formula & symmetry & theory & remark & result & expt. \\
\hline
spinel cadmium selenochromite & - & DFT-HSE06 & - & calculated minimum direct band gap 1.62 eV & band gap = 1.16 eV (20 K) \\
monoclinic LuGa3O6 & No. 15 & r2SCAN+rVV10 & - & calculated minimum direct band gap 3.61 eV & - \\
monoclinic Y2TiO5 & No. 12 & DFT-r2SCAN & - & calculated minimum direct band gap 3.20 eV & - \\
trigonal CsFeMoO5 & No. 152 & DFT-HSE06 & - & calculated minimum direct band gap 4.24 eV & - \\
rhombohedral LiAl2NbO6 & No. 146 & DFT-r2SCAN & - & calculated minimum direct band gap 4.21 eV & - \\
Gd4O5 & P-3m1 & DFT-r2SCAN & - & calculated minimum direct band gap 1.06 eV & - \\
cubic Rb2HfTeO6 & No. 225 & DFT-HSE06 & - & calculated minimum direct band gap 4.11 eV; calculated band gap with SOC 4.07 eV & - \\
triclinic GaNbMoO7 & No. 2 & r2SCAN+rVV10 & - & calculated minimum direct band gap 3.09 eV & - \\
orthorhombic magnesium tetraborate (MgB4O7) & No. 40 & DFT-HSE06 & - & calculated minimum direct band gap 9.15 eV & - \\
SrCoMoN3 & P21/c & DFT-r2SCAN & - & calculated minimum direct band gap 0.39 eV & - \\
KGaH4 & Pnma & DFT-HSE06 & - & calculated minimum direct band gap 6.36 eV & - \\
SrGa4O7 & C2/c & DFT-r2SCAN & - & calculated minimum direct band gap 3.21 eV & - \\
monoclinic ErRuO4 & No. 14 & DFT-HSE06 & 4f levels left out & calculated minimum direct band gap 1.89 eV & - \\
orthorhombic diarsenic pentasulfide (As2S5) & No. 43 & DFT-HSE06 & - & calculated minimum direct band gap 3.10 eV & - \\
Zn3GaN3 & P21/c & DFT-r2SCAN & - & calculated minimum direct band gap 0.46 eV & - \\
orthorhombic LiCuMn3Te4 & No. 33 & DFT-HSE06 & - & calculated minimum direct band gap 1.39 eV & - \\